First-principles data

| Compound | Symmetry | System | Method | Remark | Result | measured |
|---|---|---|---|---|---|---|
| orthorhombic CoDyGe | Pnma | - | DFT-PBE | - | heat of formation -0.66 eV atom⁻¹ | - |
| hexagonal La<sub>2</sub>O<sub>2</sub>S | - | -1.2% isotropic strain within the (11-20) plane | PET-OMat-S (machine-learned potential) | without LO-TO splitting | highest Γ-point phonon frequency 402 1/cm | - |
| cubic LaAlO3 | Pm-3m | -3% uniaxial strain along [110] | WC | - | computed electronic band gap 3.09 eV | unstrained LaAlO3 (perovskite): band gap = 5.6 eV (d-state bandgap) |
| B2 YZn | Pm-3m | - | DFT-PBE | - | C<sub>44</sub> 41.85 GPa; Poisson's ratio from the Hill-averaged bulk and shear moduli 0.270; polycrystalline longitudinal elastic wave velocity v<sub>l</sub> 4.298 km s⁻¹; transverse wave speed c<sub>T</sub> in a polycrystalline solid 2.412 km s⁻¹; Debye temperature (elastic) 280.7 K | C44 = 47.3 GPa (single crystal, single-crystal measurement), Debye temperature = 307 K (from the elastic constants, on a single crystal) |
| orthorhombic C<sub>3</sub>GeSi<sub>4</sub> | Pmm2 | - | rev-vdW-DF2 | - | atomic volume 13.8 Å³ per atom | - |
| ZnNSe3 | C2/m | - | PBE+D3(BJ) | - | mean first-shell distance at the Se site 1.876 Å | - |
| 8H-SZn | - | - | DFT (r2SCAN) | - | computed electronic band gap 2.81 eV | band gap = 3.83 eV (8H) |
| monoclinic ordered YTa<sub>0.5</sub>Nb<sub>0.5</sub>O<sub>4</sub> | P2 | - | hybrid DFT (HSE06) | - | computed direct gap E<sub>g</sub>,dir 5.351 eV | - |
| Fe2ZrSi2 | I4/mmm | - | SevenNet-l3i5 (machine-learned potential) | - | atomic volume 13.8 Å³ per atom | - |
| cubic CdLi<sub>2</sub>Pb | F-43m | - | revPBE | - | atomic volume 22.3 Å³ per atom | volume = 19.97 Å³/atom (diffraction) |
| K2PtC2 | P-3m1 | +3% uniaxial strain along [11-20] | HSE06@PBE | - | computed direct gap E<sub>g</sub>,dir 1.694 eV | - |
| tetragonal AlCuTi<sub>2</sub> | P4/mmm | +3.6% shear, axes [001] and [110] | DFT (r2SCAN) | - | electronic density of states near the Fermi level (within about 0.2 eV) 0.933 states/eV per atom; strain energy 6.256 meV per atom; stress in shear 3.595 GPa | - |
| MgAl2HfO6 | R32 | - | r²SCAN+rVV10 | - | computed direct gap E<sub>g</sub>,dir 4.263 eV | - |
| eta2-AlCu | - | uniaxially strained by +1.5% along [001] | MACE-MPA-0 (machine-learned potential) | - | strain energy 1.349 meV per atom; σ (uniaxial, tension positive) 2.034 GPa | - |
| Ga2AlN3 | P3m1 | +3% biaxial strain in the (0001) plane, other dimensions held | DFT-PBE | - | conduction-band effective mass 0.16 m0 | - |
| trigonal C<sub>3</sub>GeSn<sub>4</sub> | P3m1 | uniaxially strained by +1% along [1-100] | rev-vdW-DF2 | - | electronic density of states near the Fermi level (within about 0.2 eV) 0.227 states/eV per atom; strain energy 0.385 meV per atom; σ (uniaxial, tension positive) 0.723 GPa | - |